First-principles data

Q: What does DFT (PBEsol) give for Cs3TaO4 (I-42m)?
A: The bulk modulus is 29 GPa.

Q: What does DFT (PBEsol) give for V4Co4SiGe3 (P-43m)?
A: The bulk modulus is 199 GPa.

Q: What does rVV10 give for ZrPtSe4 (C2/m)?
A: The bulk modulus is 34 GPa.

Task: estimate the rVV10 result for WSnS4 (Cm).
Answer: bulk modulus 34 GPa

Task: estimate the PET-MAD-S 1.6+D3(BJ) (machine-learned potential) result for CdHg2S3 (Cc).
Answer: bulk modulus 58 GPa

Task: estimate the MACE-MPA-0 (machine-learned potential) result for Fe4CoPt2Ni (P4mm).
Answer: bulk modulus 195 GPa

Task: estimate the r2SCAN meta-GGA result for HfZrAl (P63/mmc).
Answer: bulk modulus 113 GPa

Q: What does DFT (PBEsol) give for SrMgZnF6 (P312)?
A: The bulk modulus is 73 GPa.

Task: estimate the DFT (PBEsol) result for Hf3TiCr2Si4 (Amm2).
Answer: bulk modulus 175 GPa

Q: What does PET-OMAD-S (machine-learned potential) give for MgCdZnHgS4 (I-4)?
A: The bulk modulus is 62 GPa.

Q: What does PET-OMAD-S (machine-learned potential) give for Pd7Cu4Ga (P-3m1)?
A: The bulk modulus is 173 GPa.

Task: estimate the SevenNet-0 (machine-learned potential) result for Zr4Ir4Si3Ge (Pm).
Answer: bulk modulus 175 GPa

Q: What does MACE-MPA-0+D3(BJ) (machine-learned potential) give for BaMg2N2O8 (P-3)?
A: The bulk modulus is 55 GPa.

Task: estimate the PET-OMat-S (machine-learned potential) result for Nb2CoIr5 (I4/mmm).
Answer: bulk modulus 289 GPa

Q: What does DFT (PBEsol) give for Y3Ir2AgIn3 (P-62m)?
A: The bulk modulus is 108 GPa.

Q: What does DFT (PBEsol) give for Cr3W3Os2S8 (P1)?
A: The bulk modulus is 182 GPa.

Task: estimate the DFT (PBEsol) result for La2Pd6In (P-3m1).
Answer: bulk modulus 109 GPa

Q: What does r2SCAN meta-GGA give for Cs2CuAgO2 (Fmmm)?
A: The bulk modulus is 26 GPa.

Task: estimate the MACE-MPA-0 (machine-learned potential) result for Cs3Bi3S3TeSe2 (Cm).
Answer: bulk modulus 31 GPa

Task: estimate the PET-OMAD-S (machine-learned potential) result for MgS (Cmc21).
Answer: bulk modulus 56 GPa
Measurements on MgS (Fm-3m) find a bulk modulus of 78.9 GPa (powder, high-pressure equation of state).

Q: What does PET-OMat-S (machine-learned potential) give for NbCo4Ag (F-43m)?
A: The bulk modulus is 170 GPa.

Task: estimate the SevenNet-l3i5 (machine-learned potential) result for Sr3Ga3Si2SbO14 (P321).
Answer: bulk modulus 98 GPa

Q: What does DFT (PBEsol) give for Sc4AsTe2Se2 (C2/m)?
A: The bulk modulus is 59 GPa.

Task: estimate the DFT (PBEsol) result for Zr2Ni4InGa (P-3m1).
Answer: bulk modulus 160 GPa